Computed values

monoclinic ordered Mg0.75Zn0.25S0.5Se0.25Te0.25 (space group Pm) by vdW-DF3-opt1 -> volume per atom 24.9 A^3/atom
rhombohedral HgPbF6 (space group R-3), on the lattice of HgSnF6 by DFT-HSE06 -> computed energy band gap 3.11 eV
RbNaLi2Te2 (space group P4mm) by r2SCAN+D3(BJ) -> volume per atom 29.3 A^3/atom
rhombohedral KAg2Cu3P2 (space group R-3m) by DFT-PBEsol -> DOS near E_F (about ±0.2 eV) 0.122 states/eV per atom, VRH shear modulus G 21.76 GPa, aggregate Young's modulus Y (VRH) 53.50 GPa, C11 108.9 GPa, C12 49.89 GPa, C13 21.21 GPa
rhombohedral GaBP2 (space group R3m), +1% biaxial strain in the (0001) plane by optPBE-vdW -> volume per atom 16.6 A^3/atom
rhombohedral LaAuO2 (space group R-3m), at 4 GPa by DFT-r2SCAN -> lattice parameter a 3.827 Å, c-axis lattice parameter 17.71 Å, density ρ 8.159 g/cm3, average distance from each atom to its closest neighbor 2.093 Å, shortest center-to-vertex distance in the La coordination polyhedron 2.411 Å, longest La–X distance (X = first-shell neighbor) 2.411 Å
cubic SrAg5 (space group F-43m), at 1.5 GPa by DFT-PBEsol -> volume per atom 19.7 A^3/atom [lab value: SrAg5 (P6/mmm) at ambient pressure: volume = 21.29 Å³/atom (diffraction)]
hexagonal Fe3Ni3SbAs2 (space group P-62m) by rev-vdW-DF2 (remark: not the ground state) -> magnetic moment per atom 0.74 μB/atom